DFT results

We ran DFT (PBE) on Cd5HgS2Se4 [P3m1] and found that its a-axis lattice constant is 4.333 angstrom, its unit-cell edge length c is 21.22 angstrom, its crystallographic density Dx is 5.500 g/cm^3, its average nearest-neighbor distance ⟨dNN⟩ is 2.630 angstrom, its minimum distance from Hg to its nearest neighbors is 2.627 angstrom and its maximum distance from Hg to its first-shell neighbors is 2.715 angstrom.

We ran DFT (r2SCAN) on Sr4CuNiO6 [Cmcm] and found that its net magnetization is 0.00 μB/atom.

When CdZnTe2 [R-3m] is calculated with DFT (r2SCAN), the density of states within about 0.2 eV of the Fermi energy is 0.390 states/eV per atom and the average vF is 5.157 10⁵ m/s.

We ran PET-MAD-S 1.6 (machine-learned potential) on InGaAl2N4 [P3m1] (+3% uniaxial strain along [0001]) and found that its cell volume per atom is 12.1 Å³ per atom.

We ran DFT (PBEsol) on In2GaAlO4 [P-3m1] and found that its lowest optical-branch frequency at the BZ center (negative for an imaginary mode) is 43.95 cm^-1.

We ran DFT (PBE) on B4PN3 [P-43m] and found that its lowest optical-branch frequency at the BZ center (negative for an imaginary mode) is 481.1 cm^-1, its one-third of the trace of the high-frequency dielectric tensor is 6.101, its mean long-wavelength refractive index is 2.470 and its birefringence (ne − no) is 0.000.

We ran DFT (r2SCAN) on AgAl3 [P4/mmm] (-3% biaxial strain in the (001) plane) and found that its total energy per atom referenced to zero strain is 21.63 meV per atom and its mean in-plane stress σ∥ (positive = tensile) is -7.659 GPa.

We ran GW (G0W0 from PBE) on Sc2InN3 [P-3m1] ((0001) biaxial strain, ε = +1%) and found that its calculated min. direct gap is 3.235 eV.

When Pb2SSe [P2/m] ((010) biaxial strain, ε = +2%) is calculated with PET-MAD-S 1.6 (machine-learned potential) (remark: without LO-TO splitting), the highest Γ-point phonon frequency is 200 cm^-1.

When SrMg2As2 [P-3m1] is calculated with GW (G0W0 from PBE), the calculated band gap Eg is 2.08 eV.

We ran GLLB-SC on GeSc2S4 [I-4m2] and found that its harmonic mean of the directional hole effective masses is 0.182 m_0.

We ran PET-MAD-S 1.6 (machine-learned potential) on HfZr2Nb2N5 [R3m] and found that its cell volume per atom is 11.5 Å³ per atom.

When SrCdF4 [R-3m] (at a pressure of 12 GPa) is calculated with DFT (PBEsol), the volume strain εV is -9.902 %.

When NaLiV2Se4 [P2/m] (uniaxial strain ∥ [001]: +1.5%) is calculated with PW91, the density of states within about 0.2 eV of the Fermi energy is 0.939 states/eV per atom, the spin polarisation of the electronic states near the Fermi level is 99.97 % and the maximum atom-resolved spin moment is 2.165 μB.

When LuLiH2F2 [R3m] (at 8 GPa) is calculated with AM05, the calculated min. direct gap is 3.607 eV.

We ran WC on zinc-blende ZnS [F-43m] (uniaxial strain ∥ [110]: +0.5%) and found that its calculated band gap Eg is 2.25 eV. Measurements on unstrained ZnS (cubic, F-43m) find a band gap of 3.68 eV (298 K).

We ran DFT (PBE) on In2CTe [R3m] (uniaxial strain ∥ [0001]: -0.75%) and found that its a-axis lattice constant is 4.005 angstrom, its unit-cell edge length c is 21.88 angstrom, its crystallographic density Dx is 6.053 g/cm^3, its average nearest-neighbor distance ⟨dNN⟩ is 2.386 angstrom, its minimum distance from Te to its nearest neighbors is 2.823 angstrom and its maximum distance from Te to its first-shell neighbors is 3.140 angstrom.

We ran DFT (LDA) on TaMoCN [Cm] and found that its DOS at EF is 0.141 states/eV per atom.

When GeSi9 [I-4] is calculated with GLLB-SC, the harmonic mean of the directional hole effective masses is 0.228 m_0.

When niobium-three-tin (Nb3Sn) [Pm-3m] is calculated with DFT (PBE) (remark: doubtful), the average vF is 2.932 10⁵ m/s.

We ran PBE+D3(BJ) on AuGaI4 [C2/m] (at a pressure of 3 GPa) (remark: doubtful: the gap is so narrow that the bands may be crossed or inverted) and found that its calculated band gap Eg is 0.13 eV.

When spinel Zn2SnO4 [Fd-3m] is calculated with DFT (PBEsol), the formation energy from the elements is -1.48 eV per atom.

When h-boron nitride (uniaxial strain ∥ [11-20]: -0.8%) is calculated with DFT (LDA), the cell volume per atom is 8.6 Å³ per atom. In experiments on unstrained BN (P63/mmc), the volume is 9.04 Å³/atom (diffraction).

We ran DFT (PBE) on Al3PSb2 [I-4m2] and found that its cell volume per atom is 26.8 Å³ per atom.